DFT results

SbF3 [R-3]; DFT-HSE06; calculated least direct gap 6.52 eV
Co$_2$As [P-62m]; DFT-r2SCAN; density 8.85 g/cm³; energy above competing phases 152 meV/atom; cohesive energy 4.09 eV/atom; states at Fermi level 0.47 per eV per atom; vs experiment: Co2As (phase not stated): density = 8.28 g/cm³
Ba(IO$_3$)$_2$ [Fdd2]; DFT-PBE; volume 20.2 Å³/atom
Sr2FeO3Cl [P4/nmm]; r2SCAN+rVV10; volume 15.5 Å³/atom; vs experiment: volume = 15.72 Å³/atom (diffraction)
Tl2AgGaF6 [Fm-3m]; DFT-r2SCAN; formation energy -2.23 eV/atom
Cu6W4S11 [P3m1]; HSEsol; net magnetic moment 0.00 μB/atom
chalcopyrite CdSiAs2 [I-42d]; r2SCANh; net magnetic moment 0.00 μB/atom
K$_4$Ag$_2$Te$_3$ [Cmcm]; DFT-r2SCAN; volume 42.0 Å³/atom
hexagonal Al$_4$SiC$_4$, compare: mixture; DFT (LDA); calculated band gap in LDA 1.10 eV; vs experiment: band gap = 2.4 eV (hexagonal, single crystal, UV-Vis-NIR transmittance)
Cs$_4$FeSe$_2$I$_2$ [Immm]; r2SCAN+rVV10; calculated least direct gap 1.79 eV
CaMoO$_4$ [I4$_1$/amd]; DFT-r2SCAN; shear modulus 29 GPa; Young's modulus 79 GPa; vs experiment: CaMoO4 (I41/a): Young's modulus = 103 GPa; CaMoO4 (powellite, I41/a): shear modulus = 39.9 GPa (single crystal, 298 K, isotropic average)
CuNi4O5 [C2/m]; DFT-r2SCAN; formation energy -1.07 eV/atom